r2SCAN gives W2Pt6In2P in P4/mmm (no spin) a volume of 16.1 Å³/atom.
PBE gives PdAs2 in Pa-3 a volume of 18.7 Å³/atom. Measurements on PdAs2 (Pa-3) find a volume of 17.81 Å³/atom (diffraction).
PBE predicts that Cs₂RbGdI₆ in R3, rhombohedral has a volume of 57.7 Å³/atom.
r2SCAN gives PbCuO₃ in Cc, monoclinic a volume of 12.0 Å³/atom.